In4GeP2S [I-42m] by PET-MAD-S 1.6 (machine-learned potential) -> formation energy -0.34 eV per atom
Al2BPAs2 [P3m1], at 3 GPa by mBJ -> computed smallest direct gap 1.054 eV
Si2GeC [C2/m] by PET-MAD-S 1.6 (machine-learned potential) -> volume 15.2 Å³ per atom
SrTi2Ir3 [P4/mmm], on the lattice of LaTi2Ir3 by DFT (r2SCAN) (remark: without LO-TO splitting) -> highest zone-center phonon frequency 339 cm⁻¹
Zn3BeS2Se2 [Pm] by PET-MAD-S 1.6 (machine-learned potential) -> lowest optical phonon at the zone centre (negative if imaginary) 58.71 cm⁻¹
NbMo3 [Cmcm] by DFT (PBEsol) -> elastic Debye temperature 441.9 K
NbTaLu2O8 [P2] by EV93 -> hole mass (harmonic mean over directions) 1.895 m_e
Au5Ag [Cmmm], -1% uniaxial strain along [010] by PET-OMAD-S (machine-learned potential) -> energy relative to the unstrained cell 0.237 meV/atom, uniaxial stress, positive in tension -0.449 GPa
BaSbO3 [R-3] by SevenNet-0 (machine-learned potential) (remark: without LO-TO splitting) -> highest zone-center phonon frequency 417 cm⁻¹ [experimental value: BaSbO3 (breathing-distorted cubic perovskite, Fm-3m): highest zone-centre phonon = 672 cm⁻¹ (powder, Raman scattering)]
Na3Cs2H5 [C2/m] by PBEsol+D3 -> computed band gap 2.73 eV
Au5V [P2/m] by DFT (r2SCAN) -> shortest distance from V to its first shell of neighbours 2.838 Å, longest distance from V to its first shell of neighbours 2.904 Å
Zr3Ga [Pmmn] by SCAN+rVV10 -> formation energy -0.34 eV per atom
TiHf2Te6 [P-3m1] by optB88-vdW (remark: doubtful: it includes the strain energy of another functional's geometry) -> formation energy -0.79 eV per atom
CuF3 [P6322], -3% biaxial strain in the (10-10) plane by hybrid DFT (HSE06) -> computed smallest direct gap 0.396 eV, energy relative to the unstrained cell -55.96 meV/atom, mean in-plane stress, positive in tension -2.469 GPa
SnMgO3 [P21/m], under biaxial strain of +3% in the (001) plane, other dimensions fixed by MACE-MPA-0+D3(BJ) (machine-learned potential) -> energy relative to the unstrained cell 16.24 meV/atom, mean in-plane stress, positive in tension 5.915 GPa
MgSr5Se5S [Cm] by DFT (PBEsol) -> mean electronic relative permittivity 5.559, long-wavelength refractive index (mean over directions) 2.358
B11 TiAg [P4/nmm], +0.8% uniaxial strain along [110] by SCAN -> volume 17.0 Å³ per atom [experimental value: unstrained TiAg (P4/mmm): volume = 17.17 Å³/atom (diffraction)]
KNiF2Cl2 [P4/mmm] by r2SCAN-L -> formation energy -1.64 eV per atom
wurtzite CdS [P63mc], ε_biax = +3% in the (0001) plane by hybrid DFT (HSE06) -> computed smallest direct gap 2.078 eV [experimental value: unstrained CdS (hexagonal, P63mc): band gap = 2.42 eV]
PbAgO2 [P4/mmm] by DFT (LDA) -> lowest optical phonon at the zone centre (negative if imaginary) -109.6 cm⁻¹
Cu3AsTe4 [I-42m], +2% [100] uniaxial strain by DFT (PBEsol) (remark: metallic, and in good metals electrons carry most of the heat; the lattice part leaves out scattering by electrons, so may be too high) -> lowest optical phonon at the zone centre (negative if imaginary) 52.87 cm⁻¹, mean lattice thermal conductivity at 300 K 5.805 W/(m K), lattice thermal conductivity across the c axis at 300 K 6.199 W/(m K), lattice thermal conductivity along the c axis at 300 K 5.016 W/(m K), mean lattice thermal conductivity at 300 K with a single isotope of each element 5.899 W/(m K) [experimental value: unstrained Cu3AsTe4 (phase not stated): thermal conductivity = 5.9 W/(m K) (300 K)]
Al2Cr7 [P-3m1] by DFT (PBEsol) -> formation energy -0.02 eV per atom
ZnIn2SnO6 [R3], -2.4% uniaxial strain along [0001] by MACE-MPA-0 (machine-learned potential) -> volume 12.3 Å³ per atom
SnCdK2S4 [I-4] by DFT (PBEsol) -> static dielectric constant 12.0
InPd2Mn [Fm-3m], at 2.5 GPa by LDA (VWN) -> density of states within about 0.2 eV of the Fermi level 0.497 states/eV per atom, mean Fermi velocity 6.649 10⁵ m/s, spin polarisation near the Fermi level -24.05 %, largest spin moment on one atom 3.840 μB [experimental value: InPd2Mn (cubic, Fm-3m) at ambient pressure: ordered moment = 4.3 μB (for Mn, 4.2 K)]
Ga6P2AsSb3 [P3m1] by HISS+SOC -> computed smallest direct gap 0.211 eV
AuSr2As [R-3m] by PET-OMat-S (machine-learned potential) (remark: without LO-TO splitting) -> highest zone-center phonon frequency 145 cm⁻¹
Cd3STe2 [Imm2], -2% biaxial strain in the (001) plane by hybrid DFT (HSE06) -> computed smallest direct gap 1.320 eV, energy relative to the unstrained cell 3.675 meV/atom, mean in-plane stress, positive in tension -0.943 GPa
Hf2VS2Se3Te [Cm] by HSE06+D3(BJ) -> density of states within about 0.4 eV of the Fermi level 0.224 states/eV per atom, spin polarisation near the Fermi level 33.70 %, largest spin moment on one atom 1.602 μB, energy of mixing from Hf3S2Se3Te and V3S2Se3Te in the Cm structure 38.85 meV/atom
Mg2Cu2Sr3P4 [P-3m1] by hybrid DFT (HSE06) -> volume 21.9 Å³ per atom
Re5V3 [P4/mmm] by PET-OMat-S (machine-learned potential) -> formation energy -0.22 eV per atom
RbK2LaBr6 [R3], -1% biaxial strain in the (0001) plane by MACE-MPA-0+D3(BJ) (machine-learned potential) -> volume 40.6 Å³ per atom